Simulation summary

HgZn₃Se₄ (space group #8) / GGA-PBEsol / calculated density 6.196 g/cm^3 / average nearest-neighbor distance 2.465 Å / length of lattice vector a 15.10 Å / unit cell dimension b 4.052 Å / unit cell dimension c 7.045 Å / conventional unit-cell parameter β 117.6 degrees
Ge₅S₂Se₃ (space group #71) / GGA-PBEsol / first-shell S bond distance (max.) 2.738 Å
Sn₂GeSi₇ (space group #8), -1% equibiaxial strain in (010) / PET-OMat-S (machine-learned potential) / volume per atom 23.0 Å³ per atom
LiSr₄Mg (space group #97) / GGA-PBEsol / formation energy per atom 0.00 eV atom⁻¹
CdZn₃S₄ (space group #156), under +6.75% shear between [0001] and [112̄0] / MACE-MPA-0 (machine-learned potential) / strain energy 6.429 meV/atom / shear stress 1.405 GPa
BaAl₄Si₃ (space group #123), fixed BaMg₄Si₃ cell / SevenNet-l3i5 (machine-learned potential) / elastic constant C44 5.69 GPa / Voigt-Reuss-Hill Poisson ratio ν_VRH 0.356 / isotropic aggregate V_P 3.230 km s⁻¹ / transverse acoustic velocity v_T in polycrystalline form 1.528 km s⁻¹ / Debye temperature from elastic constants 179.8 K
CoPtPdZn (space group #25) / GGA-PBEsol / net spin moment 0.58 μ_B/atom
YAlS₃ (space group #167) / GGA-PBEsol / lowest zone-centre optic mode frequency (negative when imaginary) -110.4 cm^-1 / mean electronic dielectric constant ε_∞ 8.257 / polarization-averaged long-wavelength refractive index 2.874
RhCo₃Pt (space group #160) / MACE-MPA-0 (machine-learned potential) / elastic constant C44 72.32 GPa
tantalum disulphide (TaS₂) (space group #194), fixed TaSe₂ cell / GGA-PBE / mean density of states in a window of roughly ±0.2 eV centred on E_F 0.813 states/eV per atom
carbon (C), free-standing 2D crystal, ε_biax = +1% in plane / GGA-PBEsol / work function 4.39 eV
Ga2TeSe (space group P-6m2), -1% biaxial strain in the (0001) plane / PBE+D3(BJ) / length of lattice vector a 3.895 Å / unit cell dimension c 16.38 Å / calculated density 5.340 g/cm^3 / average nearest-neighbor distance 2.510 Å / smallest first-neighbour distance of selenium 2.517 Å / first-shell Se bond distance (max.) 2.517 Å
SnGeSi₂O₈ (space group #44), -1% equibiaxial strain in (001) / GGA-PBEsol / theoretical band gap 2.67 eV
Co5Ni (space group P2/m), -1.5% biaxial strain in the (001) plane / WC / net spin moment 1.44 μ_B/atom
MgTeO₄ (space group #63) / mBJ / theoretical band gap 3.86 eV
Ga₃AlSb₄ (space group #8) / PBEsol+D3(BJ) / theoretical minimum direct band gap 0.396 eV
Sr₂HfTiO₆ (space group #83) / SevenNet-0 (machine-learned potential) / formation energy per atom -3.29 eV atom⁻¹
CdSn₃O₄ (space group #99) / LDA (remark: doubtful: it includes the strain energy of another functional's geometry) / formation energy per atom -1.32 eV atom⁻¹
AgCuSnBi (space group #156) / MACE-MPA-0 (machine-learned potential) / bulk modulus 52 GPa
Cd₂STe (space group #160), ε_[11̄00] = +1%, uniaxial / GGA-PBE / volume per atom 31.5 Å³ per atom
ZrPtS₂Se₂ (space group #10) / rev-vdW-DF2 (remark: doubtful) / m_e* 0.47 m0
calcium selenate (CaSeO₄) (space group #216) / GGA-PBE / formation energy per atom -1.20 eV atom⁻¹ [experiment: CaSeO4 (phase not stated): formation enthalpy = -265.25 kcal/mol (298 K)]
willemite-II trisilicon tetranitride (space group #220) / SCAN / theoretical band gap 4.74 eV [experiment: Si3N4 (amorphous): band gap = 5.0 eV (298 K)]
hollandite-type RbRu₄O₈, +2.4% equibiaxial strain in (001) / GGA-PBEsol / length of lattice vector a 10.10 Å / unit cell dimension c 3.109 Å / calculated density 6.464 g/cm^3 / average nearest-neighbor distance 2.047 Å / smallest first-neighbour distance of ruthenium 1.937 Å / first-shell Ru bond distance (max.) 2.039 Å
copper iron tin sulphide (Cu₂FeSnS₄) (space group #42) / GGA-PBEsol / length of lattice vector a 7.601 Å / unit cell dimension b 7.608 Å / unit cell dimension c 10.52 Å / calculated density 4.691 g/cm^3 / average nearest-neighbor distance 2.279 Å [experiment: Cu2FeSnS4 (stannite, I-42m): density = 4.4 g/cm³ (mineral specific gravity)]
CuPt-ordered In₂PAs / MACE-MPA-0 (machine-learned potential) (remark: without LO-TO splitting) / highest Γ-point phonon frequency 290 cm^-1
In₄As₃P (space group #215) / GGA-PBEsol / formation energy per atom -0.20 eV atom⁻¹
LuAgZnP2 (space group P3m1), +2% uniaxial strain along [0001], other dimensions held / GGA-PBEsol / theoretical band gap 0.44 eV
KCoO₂ (space group #67), +1% equibiaxial strain in (110) / PET-OMat-S (machine-learned potential) / volume per atom 15.1 Å³ per atom [experiment: unstrained KCoO2 (P4/nmm): volume = 14.36 Å³/atom (diffraction)]
CdZnO₂ (space group #156), +2.4% equibiaxial strain in (0001) / GGA-PBE / lowest zone-centre optic mode frequency (negative when imaginary) 85.56 cm^-1
Ag₁₀Cu₂Sn₃Sb (space group #6) / r²SCAN / mean density of states in a window of roughly ±0.4 eV centred on E_F 0.246 states/eV per atom
W₂TiGeSi₅ (space group #107) / r2SCAN+rVV10 / mean density of states in a window of roughly ±0.2 eV centred on E_F 0.218 states/eV per atom